Computed values

ordered Ti0.5Zr0.5O2 in P-4m2, tetragonal, at 3 GPa by GW (G₀W₀@PBEsol) => calculated lowest direct band-gap energy E_dir 4.098 eV [experiment: Ti0.5Zr0.5O2 (alloy, Pbcn) at ambient pressure: band gap 3.65 eV (diffuse reflectance at room temperature)]
LaZnPO in P4/nmm, +1% biaxial strain in the (100) plane by HSE06@PBE => calculated lowest direct band-gap energy E_dir 1.453 eV [experiment: unstrained LaZnPO (P4/nmm): band gap 1.5 eV (approximate)]
ordered MoS0.5Se1.5, 2D form by LAK => calculated lowest direct band-gap energy E_dir 1.774 eV
ordered W0.25Mo0.75O3 in Pm, monoclinic by r2SCAN meta-GGA => calculated lowest direct band-gap energy E_dir 2.625 eV
tetragonal S2Si in I-42d, tetragonal by HSE06 hybrid DFT => calculated lowest direct band-gap energy E_dir 3.945 eV
gallium aluminum nitride (Ga5AlN6) in R3, rhombohedral, uniaxial strain ∥ [0001]: -1% by HSE06@PBE => calculated lowest direct band-gap energy E_dir 3.586 eV
HfN8Si5 in Pm, monoclinic, (001) plane strained biaxially by +3.6% by HSE06@PBE => calculated lowest direct band-gap energy E_dir 4.507 eV
wurtzite CdS in P6_3mc, hexagonal, shear strain of +4.5% between the [11-20] and [0001] directions by HSE06@PBE => calculated lowest direct band-gap energy E_dir 1.909 eV [experiment: unstrained CdS (P63mc): band gap 2.45 eV (298 K)]
As2PbS4 in Pnma, orthorhombic, +1.5% (010) biaxial strain, out-of-plane dimension fixed by DFT (PBE) => calculated lowest direct band-gap energy E_dir 0.968 eV
CdHgS2 in P-4m2 by DFT-LDA (remark: doubtful: the gap is so narrow that the bands may be crossed or inverted) => calculated lowest direct band-gap energy E_dir 0.075 eV
ordered GaSe0.75S0.25 in P3m1, trigonal, (0001) plane strained biaxially by -4.5% by HSE06@PBE => calculated lowest direct band-gap energy E_dir 2.942 eV
AlAsIn2P2 in P3m1, trigonal, at 0.5 GPa by WC => calculated lowest direct band-gap energy E_dir 0.739 eV